DFT results

| Compound | Symmetry | Case | lab value | Method | Remark | Result |
|---|---|---|---|---|---|---|
| Au$_2$Ti$_3$W$_3$ | R32, no. 155 | - | - | PET-MAD-S 1.6 (machine-learned potential) | - | bulk modulus 196 GPa |
| ordered Si$_{0.5}$Ge$_{0.5}$ | Imm2, no. 44 | - | - | PET-OMAD-S (machine-learned potential) | - | formation enthalpy 0.01 eV/atom |
| ordered Zn$_{0.75}$Cd$_{0.25}$Sb$_2$ | P1, no. 1 | - | - | HSE06 hybrid DFT | - | volume per atom 32.6 A^3/atom |
| Al$_2$Au$_2$CuTi$_2$Zn | P$\bar{4}$m2, no. 115 | - | - | r2SCAN meta-GGA | - | average DOS within approximately ±0.2 eV of the Fermi level 0.552 states/eV per atom |
| Hg$_4$Se$_5$TeZn$_2$ | P3m1, no. 156 | +2% biaxial strain in the (10-10) plane | - | PET-MAD-S 1.6 (machine-learned potential) | - | lowest ω$_{opt}$(Γ) (< 0 if imaginary) 18.06 cm-1 |
| BiClS | P3m1, no. 156 | - | BiClS (Pnma): band gap 1.89 eV (experimental value quoted from Springer Materials) | HSEsol | - | calculated E$_{gap}$ 2.18 eV |
| CuPd | P4/mmm, no. 123 | on the lattice of AuCu | - | AM05 | without LO-TO splitting | highest phonon wavenumber at q = 0 (without LO–TO splitting) 196 cm-1 |
| Ag$_2$Al$_2$La | I4/mmm, no. 139 | -0.75% biaxial strain in the (110) plane | - | HSE06 hybrid DFT | - | average DOS within approximately ±0.2 eV of the Fermi level 0.439 states/eV per atom; strain energy 0.931 meV per atom; mean biaxial stress (tension positive) -0.947 GPa |